With HSE06@PBE, we obtain for BiSeCl in Pnma a computed smallest direct gap of 2.263 eV. Calculations on a 2D form of InGaSe2 (+1.5% in-plane biaxial strain) with HSE06+D3(BJ) yield a computed smallest direct gap of 2.345 eV. Calculations on beta-SiC with PBE0 yield a computed smallest direct gap of 6.448 eV. When SiC (F-43m) is measured, the smallest direct gap is 6.0 eV (3C, 298 K). With PBEsol, we obtain for LuH3O3 in P63 ((11-20)-plane biaxial strain: -3%) a computed smallest direct gap of 3.913 eV. With HSE06@PBE, we obtain for cubic perovskite BaZrO3 a computed smallest direct gap of 5.247 eV. In experiments on BaZrO3 (Pm-3m), the smallest direct gap is 4.89 eV (cubic perovskite, UV-visible transmittance). With HSE06@PBE, we obtain for LaYNb2O8 in P2 (+0.75% biaxial strain in the (100) plane) a computed smallest direct gap of 5.675 eV. With LDA, we obtain for SrCaC2O6 in Pmc21 ((001)-plane biaxial strain: +1.5%) a computed smallest direct gap of 4.664 eV. Calculations on a 2D form of WMoSe3Te (uniaxial Δa/a_0 = -1.5%, with a the shortest lattice vector) with PBEsol yield a computed smallest direct gap of 1.350 eV. With GW (G0W0 from PBE), we obtain for Al4Sb3P in P-43m a computed smallest direct gap of 1.423 eV. With PBE, we obtain for Hg5Se2Te3 in R3m ((001)-plane biaxial strain: +3%) (remark: doubtful: the gap is so narrow that the bands may be crossed or inverted) a computed smallest direct gap of 0.025 eV. Calculations on AlB2N3 in C2/m (at 0.5 GPa) with r²SCAN+rVV10 yield a computed smallest direct gap of 3.441 eV. Calculations on HgZn4S3Se2 in Cm ((0001)-plane biaxial strain: +2%) with PBEsol yield a computed smallest direct gap of 0.236 eV. With SCAN, we obtain for Ca2ZrTiO6 in P4/mmm a computed smallest direct gap of 2.418 eV. Calculations on Sc2InN3 in P4/mmm (+4.5% uniaxial strain along [001], other dimensions held) with HSEsol (remark: doubtful: the step to a band edge, which was taken from another method's bands, may not hold here) yield a computed smallest direct gap of 1.339 eV. Calculations on ZrCl4 in P2/c (+1.5% biaxial strain in the (010) plane) with HSE06@PBE yield a computed smallest direct gap of 5.221 eV. With PBE0@PBE, we obtain for cubic perovskite AlLaO3 (under uniaxial strain of +3% in the [110] direction) a computed smallest direct gap of 5.678 eV. When unstrained AlLaO3 (perovskite, R-3c) is measured, the band gap is 5.6 eV. Calculations on B2NP in P-6m2 (at 6 GPa) with rSCAN yield a computed smallest direct gap of 0.532 eV. Calculations on Cs2AgSbI6 double perovskite with GLLB-SC yield a computed smallest direct gap of 1.734 eV. Calculations on HfSiO4 in P2 with PBE yield a computed smallest direct gap of 4.739 eV. Calculations on CaMgF4 in Pmn21 with PBE0@PBE yield a computed smallest direct gap of 9.329 eV. With PBEsol, we obtain for chalcopyrite CuGaS2 in I-42d (remark: doubtful) a computed smallest direct gap of 0.709 eV. When it is measured, the band gap is 2.43 eV. Calculations on In3Al5N8 in P3m1 (+2.25% shear strain between [1-100] and [0001]) with PBE0@PBE yield a computed smallest direct gap of 2.111 eV. With LDA+U, we obtain for NaInRe2O8 in I-4 a computed smallest direct gap of 2.007 eV. With revPBE, we obtain for NaMgAs in P4/nmm (+1.5% strain along [001], no Poisson relaxation) a computed smallest direct gap of 0.838 eV.